Calculated properties

[r²SCAN+rVV10] BiScO4 (P2/c): density = 7.03 g/cm³, energy above competing phases = 20 meV/atom, cohesive energy = 5.20 eV/atom
[r2SCAN] Ti7Tl2Ga2B8 (Pmn21): net magnetic moment = 0.0 μB per atom
[r2SCAN] lanthanum oxynitrate (LaO(NO3)) (Pcca, No. 54), (101) face: semilocal ionisation energy = 6.73 eV, semilocal electron affinity = 3.27 eV
[r2SCAN] Zn2Co (P-3m1, No. 164) (remark: the magnetic order is undecided): largest atomic moment = 1.67 μB, magnetisation = 0.48 T, size of the spin polarisation at Fermi level = 47 %, lead of parallel spins over the best other order = 4 meV per magnetic atom
[r²SCAN+rVV10] Li3KSi4O10 (C2/m, No. 12): net magnetic moment = 0.0 μB per atom
[r2SCAN] CoBaS2 (P21/m, No. 11): shear modulus = 26 GPa, Young's modulus = 66 GPa
[r2SCAN] Cu2Ge2WSe4S4 (P-42m, No. 111): net magnetic moment = 0.0 μB per atom
[r2SCAN] bismuth iron garnet (Bi3Fe5O12) (Ia-3d, No. 230): net magnetic moment = 0.2 μB per atom
[HSE06] Mn5Si3 (P63/mcm, No. 193): volume = 14 Å³ per atom [observed: volume 12.38 Å³/atom (diffraction)]
[r2SCAN] Rh2NiTi (P42/mmc, No. 131): formation energy = -0.6 eV per atom
[r2SCAN] Sn3Pd2 (10-10) (P63/mmc, No. 194): surface energy = 0.8 J/m²
[DD-r²SCANH] silicon disulfide (SiS2) (C2/c, No. 15): excess of the least direct gap over the band gap by DD-r2SCANH = 0.22 eV
[r2SCAN] RbSi6C6H12I (P21/m, No. 11): net magnetic moment = 0.0 μB per atom
[r2SCAN] t-zirconia: net magnetic moment = 0.0 μB per atom
[r²SCAN+D4] Bi10Se3 (R-3m, No. 166): net magnetic moment = 0.0 μB per atom
[r2SCAN] Ba13Ta16O48 (Fm-3m): net magnetic moment = 0.0 μB per atom
[r2SCAN] Sr4Ti3GeO12 (P4/m), (112) surface: surface energy = 1.6 J/m²
[HSE06] MgZnMoO5 (C2/m): calculated band gap = 4.1 eV
[r²SCAN+rVV10] yttrium monoxide (YO) (R-3m, No. 166), (10-14) face: surface energy = 1.2 J/m²
[r2SCAN] Ru15Ti9Ge8 (P42/nnm, No. 134): formation energy = -0.7 eV per atom
[r2SCAN] Ta2ZrC3 (Fddd, No. 70): formation energy = -0.8 eV per atom
[HSE06] Hf2Tb2O7 (Ama2, No. 40) (remark: 4f levels left out): calculated least direct gap = 5.57 eV
[r²SCAN+U] BaBiMn3AlO7 (P31c): density = 5.68 g/cm³, energy above competing phases = 46 meV/atom
[r2SCAN] AlLaBr6 (101) (Pnna, No. 52): ionization potential = 7.5 eV